DFT results

Task: estimate the WC result for W_{Zr} in AuNi2Zr2 (P4/mbm) (1 in 12).
Answer: density of states within about 0.4 eV of the Fermi energy 0.733 states/eV per atom

Q: What does DFT (r2SCAN) give for V_{P}^{×} (4-fold site) in Mg5SrP4 (P-3m1) (40-atom cell)?
A: The mean outward displacement of first-shell atoms from the defect site is -0.039 angstrom and the displacement d_max of the most displaced host atom is 0.115 angstrom.

Q: What does DFT-PBEsol give for CoBa2N2(001) (I4/mmm) (19.0 Å film)?
A: The average nearest-neighbor distance ⟨dNN⟩ is 2.154 angstrom, the film thickness t from the outermost nuclear positions is 16.40 angstrom and the minimum distance between any two atoms is 1.693 angstrom.

Q: What does vdW-DF-cx give for Sc_{Al}^{×} (site 2 of 2) in AlInScN3 (P3m1) (36-atom cell, from the pure elements) (remark: doubtful: it includes the strain energy of another functional's geometry)?
A: The ΔEf is -1.36 eV.

Q: What does hybrid DFT (HSE06) give for HfSrP2(11-20) (R3m) (5.7 Å film) (remark: doubtful: it includes the strain energy of another functional's geometry)?
A: The surface formation energy is 1.16 J m-2.

Q: What does DFT-PBEsol give for In3Pd2Sc3 (P-62m)?
A: The min. optical phonon freq. at Γ (imag. as negative) is 75.35 cm⁻¹.

Task: estimate the DFT-PBEsol result for Ru_{Co} (site 1 of 3) in Co5Hf2B4 (Fmmm) (1 in 15).
Answer: density of states within about 0.4 eV of the Fermi energy 0.524 states/eV per atom

Q: What does DFT (r2SCAN) give for As_{Se} in SnAuScS2Se (Cmcm) (1 in 6)?
A: The cell length a is 3.886 angstrom, the lattice constant b is 13.97 angstrom, the c-axis lattice parameter is 10.29 angstrom, the average bond length at the dopant site (4 nearest neighbors) is 2.667 angstrom and the lattice volume change on a per-atom basis is -1.095 %.

Task: estimate the DFT (r2SCAN) result for Pd4Zr2HfAs4 (P1).
Answer: cell length a 3.914 angstrom, lattice constant b 6.632 angstrom and c-axis lattice parameter 7.694 angstrom

Task: estimate the DFT (r2SCAN) result for Zn substituting for Nb (12-fold site) in Nb3B2 (P4/mbm) (1 in 18).
Answer: cell length a 6.183 angstrom, c-axis lattice parameter 3.290 angstrom, average bond length at the dopant site (12 nearest neighbors) 2.724 angstrom and lattice volume change on a per-atom basis -0.930 %

Q: What does vdW-DF give for Pt_{Ir} in ZnIrY (Cmcm) (1 in 12) (remark: doubtful: it includes the strain energy of another functional's geometry)?
A: The ΔE_sub is -0.82 eV.

Task: estimate the DFT (r2SCAN) result for N_{Ge}^{×} in Zr3GeN2 (P63/mmc) (36-atom cell).
Answer: mean outward displacement of first-shell atoms from the defect site -0.019 angstrom and displacement d_max of the most displaced host atom 0.085 angstrom

Task: estimate the vdW-DF result for a neutral Ba vacancy in BaAl2O4 (Ama2) (42-atom cell).
Answer: calculated largest spacing between adjacent energy levels near the Fermi level 4.459 eV and calculated HOMO-LUMO energy gap ΔEHL 0.000 eV
In the lab, BaAl2O4 (P63) shows an optical gap of 6.5 eV (roughly, at 10 K, by ultraviolet excitation spectroscopy, on a powder).

Q: What does DFT (r2SCAN) give for ordered Mg0.5Cd0.5S0.5Se0.5(010) (Cm) (8.3 Å film)?
A: The IP is 6.40 eV.

Q: What does DFT (LDA) give for CoHfSi(100) (I4/mmm) (9.2 Å film)?
A: The density of states within about 0.2 eV of the Fermi energy is 0.774 states/eV per atom.

Task: estimate the DFT (LDA) result for a 2D form of TiCl2 (titanium dichloride) (R3m) (3 layers).
Answer: E_vac − E_CBM 3.62 eV

Q: What does PBEsol+D3(BJ) give for a film, in (100) orientation, of AgCsBr2 (about 10 Å thick, with Li for the outermost Ag)?
A: The IP is 5.19 eV.

Q: What does r2SCAN+SOC give for Vac_{Si}^{×} (next to 8 Mo and 2 Si) in Mo8VNbSi6 (C2) (32-atom cell)?
A: The density of states within about 0.4 eV of the Fermi energy is 0.636 states/eV per atom.

Q: What does PET-OMAD-S (machine-learned potential) give for Au2WTa5 (P-4m2)?
A: The shear modulus (VRH average) is 59.83 GPa, the Young's modulus (Voigt–Reuss–Hill average) is 163.7 GPa, the maximum zone-centre vibrational frequency of the computational cell is 232.9 cm⁻¹, the ΔH_mix relative to W3Au (Pm-3n) and Ta3Au (Pm-3n) is -1.237 meV per atom, the Hill-averaged Poisson ratio is 0.368 and the longitudinal wave velocity of the polycrystalline aggregate is 3.986 km s⁻¹.

Task: estimate the MACE-MPA-0 (machine-learned potential) result for MgAsTe2Br (C2/m).
Answer: Debye temperature (elastic) 147.5 K

Q: What does DFT (LDA) give for MoTa(110) (Pmmm) (11.7 Å film)?
A: The workfunction is 3.90 eV.

Q: What does MACE-MPA-0 (machine-learned potential) give for Ga5Mn2Ti (I4/mmm)?
A: The elastic constant C44 is 65.99 GPa, the Hill-averaged Poisson ratio is 0.273, the longitudinal wave velocity of the polycrystalline aggregate is 5.036 km s⁻¹, the transverse elastic wave velocity in the polycrystal is 2.815 km s⁻¹ and the Debye temperature (elastic) is 382.4 K.

Task: estimate the HISS result for ordered Cd0.2Hg0.4Zn0.4Se(100) (Imm2) (6.2 Å film).
Answer: calculated minimum vertical band gap 1.976 eV

Task: estimate the hybrid DFT (HSE06) result for Al3SbAs2 (Cmcm).
Answer: calculated energy gap 0.00 eV